DFT results

orthorhombic BaGeO3 | HSE06 hybrid DFT | theoretical smallest direct band-gap energy Eg,dir: 5.58 eV | theoretical E_gap with SO coupling: 5.49 eV | density ρ: 4.98 g/cm3 | energy above the lowest-energy combination of other phases: 24 meV atom⁻¹; vs observed: BaGeO3 (hexagonal): density 4.73 g/cm³
Bi2Se3 (bismuth selenide) (#12), H interstitial (H(i)) | the study of a defect (r²SCAN+rVV10, against HSE06's band edges) | energy of formation of the defect with the Fermi energy at the gap centre, in the growth limit that favours it: 0.56 eV
Ba2P2S6 (P21/c) | DD-r²SCANH with spin-orbit coupling | theoretical energy band gap: 5.01 eV; vs observed: band gap 4.3 eV (powder, 295 K, UV-vis diffuse reflectance)
C49 TiSi2 (#63), C interstitial (C(i)) | r2SCAN meta-GGA | binding energy of a single interstitial C atom: -2.52 eV | change in cell volume induced by one extra carbon atom: 9.8 Å3 | Δμ_tot of the cell upon incorporation of a single C atom: 0.00 μB
AgCd2GaSe4 (silver cadmium gallium selenide) (#8), (010) slab | HSE06, as a correction to r²SCAN+rVV10 | IP (HSE06): 5.62 eV | hybrid-functional (HSE06) electron affinity at the most stable facet: 4.91 eV
cubic CaF2 | HSE06 hybrid DFT | theoretical energy band gap: 9.53 eV; vs observed: band gap 12.1 eV
Ga7SbSi8O28 (P1) | r2SCAN meta-GGA | atomic volume: 11.2 Å^3/atom
Tb2Au2Zn15 intermetallic (#166), (0001) slab | r2SCAN meta-GGA | specific surface energy: 1.11 J m-2
Ba12TiRu3O28 (P1) | r2SCAN meta-GGA (remark: the magnetic order is undecided) | net magnetization: 0.09 Bohr magnetons per atom
SrPd6As4 (P-6m2), (10-10) surface | learned potential, on a structure that it relaxed and DFT didn't | E_ads(H) from an ML potential on its own relaxed geometry without DFT relaxation: -0.09 eV | MLIP adsorption energy of CO at the MLIP-relaxed geometry, without DFT relaxation: -1.18 eV | adsorption energy difference (H minus CO) from a machine-learning interatomic potential at its own optimized geometry without DFT reoptimization: 1.08 eV
Ca2Ir2Al intermetallic (#15) | r2SCAN meta-GGA | net magnetization: 0.00 Bohr magnetons per atom
La2Zn12Al5 intermetallic (#166), (0001) slab | r2SCAN meta-GGA | specific surface energy: 0.93 J m-2